formula, space group, case, theory, remark, calculated band gap [eV], measured
tetragonal GeLi2Se4Zn, "I-42m, No. 121", -, HSE06, -, 2.29, "GeLi2Se4Zn (monoclinic, Pc): band gap 1.86 eV"
orthorhombic Lu3O7Ta, "C222_1, No. 20", -, HSE06, -, 5.11, -
monoclinic ordered InSe0.25S0.75, "Cm, No. 8", -0.5% biaxial strain in the (100) plane, HSE06+D3(BJ), -, 1.59, -
monoclinic Ba2In3Mg, "Cm, No. 8", at 1.5 GPa, HSE06, -, 0.00, -
orthorhombic Al3As2Sb, "Imm2, No. 44", +3% biaxial strain in the (010) plane, M08-HX, -, 3.57, -
monoclinic O6RuSr2Zn, "C2/m, No. 12", -, PBEsol, -, 0.00, -
hexagonal BaIn5, "P6/mmm, No. 191", -, PBEsol, -, 0.00, -
monoclinic BiClI2Mg3, "Pm, No. 6", -, HSE06, -, 1.26, -
tetragonal Al3GaN2P2, "I4/mmm, No. 139", -, r2SCAN, -, 0.00, -
orthorhombic Al4MoPt2Ti, "Pmmm, No. 47", -, HSE06, -, 0.00, -
trigonal ordered GaP0.75As0.25, "P3m1, No. 156", -, LDA, -, 0.94, "GaP0.75As0.25 (alloy, F-43m): band gap 2.12 eV (300 K, indirect, single-crystal epitaxial film, optical measurement)"
tetragonal W2B (tungsten hemiboride), "I4/mcm, No. 140", -, AM05, -, 0.00, "band gap 0 eV (a metal, no gap)"
tetragonal CrPd4, "I4/m, No. 87", -, r2SCAN, not the ground state, 0.00, -
monoclinic IrSSi, "P2_1/c, No. 14", -, HSE06, -, 1.85, -
rhombohedral SSeW, "R3m, No. 160", at 2 GPa, HSE06+D3(BJ), -, 1.33, "SSeW (R3m): optical gap 1.84 eV (film, 1 layer, photoluminescence band centre)"
RbTaSI3Cl, P1, -, HSE06, -, 2.23, -
monoclinic CsO2Sb, "C2/c, No. 15", -, r2SCAN, -, 2.76, -
orthorhombic AgCuFr2O4, "Amm2, No. 38", "+3% uniaxial strain along [100], other dimensions held", revTPSS, -, 1.14, -
trigonal S5SeV3, "P3m1, No. 156", -, PBEsol, -, 0.00, -
cubic MoNb2Ti, "Fm-3m, No. 225", on the lattice of Nb2WMo, optB88-vdW, -, 0.00, -
tetragonal ordered AlP0.5Sb0.5, "P-4m2, No. 115", -, HSE06, -, 1.24, -
β-cristobalite silicon(IV) oxide, "I-42d, No. 122", +1.5% shear strain between [110] and [001], DD-r2SCANH, -, 10.55, unstrained SiO2 (phase not stated): band gap 9.0 eV (indirect)
tetragonal Ge2MgPtSr, "I-4m2, No. 119", +1.5% biaxial strain in the (001) plane, PBEsol, -, 0.00, -
cubic BiLiRuZr, "F-43m, No. 216", -, HSE06, -, 1.27, -
MgAlInS4, P222, -, GW (G₀W₀@PBE), -, 3.32, -
monoclinic GaS (gallium monosulfide), "C2/m, No. 12", -, HSE06+D3(BJ), -, 2.65, GaS (β): band gap 2.5 eV (indirect)
tetragonal BaGa2O4 (barium gallate), "I4_1/a, No. 88", -, r2SCAN, -, 2.29, -
Ge5HfN8, R-3m, -, LDA (VWN), -, 0.92, -
trigonal CN2Nb6, "P312, No. 149", -, HSE06, -, 0.00, -
trigonal BeSe6Zn5, "P3m1, No. 156", -, HSE06, -, 2.64, -
tetragonal RhW, "P4/nmm, No. 129", on the lattice of WAg, HSE06, -, 0.00, "unstrained RhW (phase not stated): band gap 0 eV (a metal, no gap)"
SnSi3, P2/m, on the lattice of GeSi3, optB86b-vdW, -, 0.00, -